We ran PBE+D4 on the (010) surface of H-lanthanum borate (7.7 Å film) (remark: doubtful: it includes the strain energy of another functional's geometry) and found that its surface energy γ is 1.21 J/m^2.
When rhombohedral ordered CdSe<sub>0.25</sub>Te<sub>0.75</sub> (R3m) is calculated with GGA-PBE, the unit cell dimension a is 4.616 angstrom, the length of lattice vector c is 45.16 angstrom, the mass density is 5.450 g/cc, the mean nearest-neighbour distance is 2.798 angstrom and the minimum distance between any two atoms is 2.687 angstrom.
When a neutral tellurium vacancy (site 8 of 9) in a sheet of Bi<sub>2</sub>Sb<sub>4</sub>Te<sub>9</sub> (30-atom cell) is calculated with LAK (remark: doubtful), the electron affinity (EA) is 4.15 eV.
When rhombohedral ordered Sn<sub>0.25</sub>Si<sub>0.25</sub>Ge<sub>0.5</sub> (R3m) is calculated with GGA-PBE, the unit cell dimension a is 4.175 angstrom and the length of lattice vector c is 20.54 angstrom.
We ran PBEsol+D3 on a neutral native hydrogen interstitial in NaCl-type rubidium hydride (32-atom cell) and found that its total magnetic moment per cell is 1 Bohr magnetons and its largest local spin magnetic moment μ<sub>spin</sub> is 0.126 Bohr magnetons.
When trigonal MnP<sub>2</sub>O<sub>6</sub> (manganese(II) metaphosphate) (P-31m) is calculated with GGA-PBEsol, the unit cell dimension a is 4.526 angstrom and the length of lattice vector c is 4.688 angstrom.
We ran LDA on cubic Ag<sub>3</sub>NbS<sub>4</sub> (P-43m) and found that its computed bandgap is 1.58 eV.
We ran r²SCAN+SOC on orthorhombic Sn<sub>3</sub>PbGe<sub>2</sub>Si<sub>2</sub> (Fmm2) and found that its computed bandgap is 0.00 eV.
When a sheet of CrOCl is calculated with GGA-PBEsol, the ionisation energy is 5.54 eV.
We ran PBE0@PBE on rhombohedral ordered Ga<sub>0.5</sub>In<sub>0.5</sub>N (R-3m) and found that its computed bandgap is 1.95 eV. In experiments on Ga0.5In0.5N (alloy, wurtzite, P63mc), the band gap is 1.75 eV (film, 295 K, optical absorption).
When a neutral selenium vacancy (3-fold site) in triclinic ordered Sb<sub>2</sub>Se<sub>1.5</sub>Te<sub>1.5</sub> (P-1) (30-atom cell) is calculated with PBE+D3(BJ), the computed E<sub>gap</sub> (HOMO-LUMO) is 0.121 eV.
We ran GGA-PBEsol on a neutral Zr-on-Hf antisite (next to 3 C and 3 N) in Hf2ZrC2N (P3m1) (under +2.4% of biaxial strain in the (0001) plane, 24-atom cell) and found that its density of states within about 0.4 eV of the Fermi energy is 0.182 states/eV per atom.
When scandium-site mercury in trigonal Ge<sub>2</sub>Sc<sub>2</sub>Te<sub>5</sub> (P-3m1) (1 in 8) is calculated with LDA (remark: doubtful: it includes the strain energy of another functional's geometry), the ΔE<sub>sub</sub> is 3.14 eV.
When tetragonal CaAgNiP<sub>2</sub> (I-4m2) is calculated with GGA-PBEsol, the density of states within about 0.2 eV of the Fermi energy is 0.260 states/eV per atom.
When the (11-20) surface of InAlAsSb (R3m) (8.7 Å film) is calculated with GGA-PBEsol, the ionisation energy is 4.95 eV.
When the (110) surface of MgO (Fm-3m) (10.5 Å film) is calculated with PBE0@PBE, the computed bandgap is 4.35 eV. As measured, bulk MgO (Fm-3m) has a band gap of 7.83 eV.